Compound & Space group & Case & experiment & Theory & Volume per atom [Å³ per atom] \\
\hline
CaHgAs & P-1 & - & - & DFT-r2SCAN & 26 \\
AlGaTe3 & Cc & -1% biaxial strain in the (100) plane & - & DFT (LDA) & 29 \\
CdZn3SeTe3 & Amm2 & +0.5% biaxial strain in the (010) plane & - & DFT-r2SCAN & 29 \\
VReP2 & P-3m1 & - & - & DFT-HSE06 & 13 \\
Cs2NaIrCl6 & Fm-3m & -0.8% uniaxial strain along [110] & - & DFT-PBEsol & 27 \\
niobium disulphide (NbS2) & R-3m & -1% biaxial strain in the (0001) plane & - & rVV10 & 20 \\
Ta2Nb2MoP5 & P-6m2 & - & - & DFT-r2SCAN & 16 \\
HfZrNiS4 & Cm & - & - & DFT-HSE06 & 19 \\
TaWMoC3 & R3 & - & - & vdW-DF2 & 11 \\
beryllium selenide (BeSe) & P6_3/mmc & - & - & DFT (LDA) & 14 \\
MgZrNi2 & Immm & - & - & DFT-r2SCAN & 15 \\
wurtzite indium(III) arsenide & - & - & InAs (F-43m): volume 27.79 Å³/atom (diffraction) & DFT-r2SCAN & 28 \\